Computed values

1. In3GaP2As2 in P3m1: DFT-r2SCAN volume 25.7 Å³/atom
2. Be3Zn3Se5Te in P3m1: PET-OMAD-S (machine-learned potential) energy of formation -0.62 eV/atom
3. YAgGa in P63/mmc: PET-OMAD-S (machine-learned potential) energy of formation -0.52 eV/atom
4. Sr3Zn in P4/mmm: vdW-DF2 volume 39.6 Å³/atom
5. Cr2Mn3Al in P4/mmm, biaxially strained by +1.5% in the (001) plane: DFT-HSE06 lowest optical phonon at the zone centre (negative if imaginary) 136.1 cm⁻¹
6. CuPtF6 in R-3, ε_[0001] = +1%, uniaxial: MS1 density of states within about 0.2 eV of the Fermi level 0.615 states/eV per atom, spin polarisation near the Fermi level -100 %, largest spin moment on one atom 0.808 μB
7. Sc3Cu2Zn in P4/mmm, ε_[110] = +0.5%, uniaxial: DFT-HSE06 density of states within about 0.2 eV of the Fermi level 0.508 states/eV per atom, energy relative to the unstrained cell 0.198 meV/atom, uniaxial stress, positive in tension 0.613 GPa
8. VCrB2 in Amm2, external pressure of 2.5 GPa: DFT-HSE06 computed band gap 0.00 eV
9. ZrPtAg in I4mm, in the TiPtAg lattice: DFT-PBEsol mean distance to the nearest neighbour 2.719 Å, mean distance from the Zr site to its 14 nearest neighbours 2.929 Å
10. YHfNbO6 in P-31c: vdW-DF3-opt1 lowest optical phonon at the zone centre (negative if imaginary) 54.67 cm⁻¹
11. Cs2ZnTiTe4 in I-42m: PET-OMat-S (machine-learned potential) lowest optical phonon at the zone centre (negative if imaginary) 25.77 cm⁻¹
12. KCaI2Br in Cmcm: SCAN computed band gap 4.20 eV
13. VSe in P6_3/mmc, biaxially strained by -2.4% in the (0001) plane, cell otherwise fixed: DFT-HSE06 (remark: not the ground state; doubtful) computed band gap 1.13 eV
14. Ge5C in P2_1, ε_[010] = +1.5%, uniaxial: PET-MAD-S 1.6 (machine-learned potential) (remark: without LO-TO splitting) top optical phonon 540 cm-1
15. Al4NP3 in Amm2: DFT-PBEsol shear modulus (Hill average) 49.61 GPa, Young's modulus (Hill average) 127.2 GPa, Poisson's ratio (Hill average) 0.283, Vickers hardness (empirical estimate) 7.490 GPa, longitudinal speed of sound in a polycrystal 8.018 km/s, transverse speed of sound in a polycrystal 4.413 km/s
16. GaAlInB2N5 in Cm, biaxially strained by -2.4% in the (001) plane, cell otherwise fixed: DFT-HSE06 computed smallest direct gap 3.423 eV
17. SrRhNi in Imma, in the CaRhNi lattice: DFT-HSE06 computed band gap 0.00 eV
18. RbCsZnO2 in I4mm: BLYP volume 27.9 Å³/atom
19. CsRbI2 in P4/mmm: PET-MAD-S 1.6+D3(BJ) (machine-learned potential) shear modulus (Hill average) 8.87 GPa, Young's modulus (Hill average) 21.87 GPa, elastic constant C11 29.33 GPa, elastic constant C12 5.35 GPa, elastic constant C13 5.95 GPa, elastic constant C33 30.03 GPa
20. BeCd3S2Se2 in R3m, biaxially strained by -0.5% in the (10-10) plane: DFT-r2SCAN lattice constant c 40.29 Å, density 4.912 g/cm³, mean distance to the nearest neighbour 2.411 Å, shortest distance from Cd to its first shell of neighbours 2.510 Å, longest distance from Cd to its first shell of neighbours 2.620 Å, strain normal to the (10-10) plane 0.572 %
21. SbAlO3 in Pm-3m: SevenNet-l3i5 (machine-learned potential) volume 10.6 Å³/atom
22. In2Al3As3Bi2 in Imm2: AM05 computed band gap 0.00 eV
23. wurtzite ZnS in P63mc: DFT-PBEsol (remark: without LO-TO splitting) top optical phonon 337 cm-1; vs expt.: ZnS (F-43m): highest zone-centre phonon 277 cm⁻¹ (Raman scattering at room temperature)
24. Ca2PtB in R3m: DFT-r2SCAN density of states within about 0.2 eV of the Fermi level 0.769 states/eV per atom, Drude plasma energy (mean over directions) 5.111 eV, Drude plasma energy (in the basal plane) 5.943 eV, Drude plasma energy (along c) 2.779 eV, resistivity times mean free path, ρλ (mean over directions) 12.20 10⁻¹⁶ Ω m², resistivity times mean free path, ρλ (in the basal plane) 9.291 10⁻¹⁶ Ω m²
25. Mg2LaYPd2Si4 in C222: DFT-HSE06 energy of formation -0.84 eV/atom
26. KCdP in P-6m2: DFT-HSE06 computed band gap 0.85 eV
27. CaPtCu2 in R3m: DFT-r2SCAN volume 19.0 Å³/atom
28. NbAgCo3Ni in R3m: DFT-PBEsol net moment 0.38 μB/atom
29. Li2MgHgSb2 in P-4m2: PET-OMAD-S (machine-learned potential) elastic constant C44 22.87 GPa, Poisson's ratio (Hill average) 0.278, longitudinal speed of sound in a polycrystal 3.409 km/s, transverse speed of sound in a polycrystal 1.890 km/s, elastic Debye temperature 217.0 K
30. NaLi2P in Fm-3m: vdW-DF-cx bulk modulus 38 GPa
31. Ga3AlN4 in I-42m, ε_[001] = -1.5%, uniaxial: DFT-r2SCAN computed band gap 2.79 eV; vs expt.: Al0.25Ga0.75N (alloy): optical gap 4.2 eV (film, nanostructure, 10 K, approximate absorption edge, waveguide layer in GaN quantum dot heterostructure, photoluminescence excitation)
32. Pb3SiGe4 in Amm2: DFT-PBEsol energy of formation 0.29 eV/atom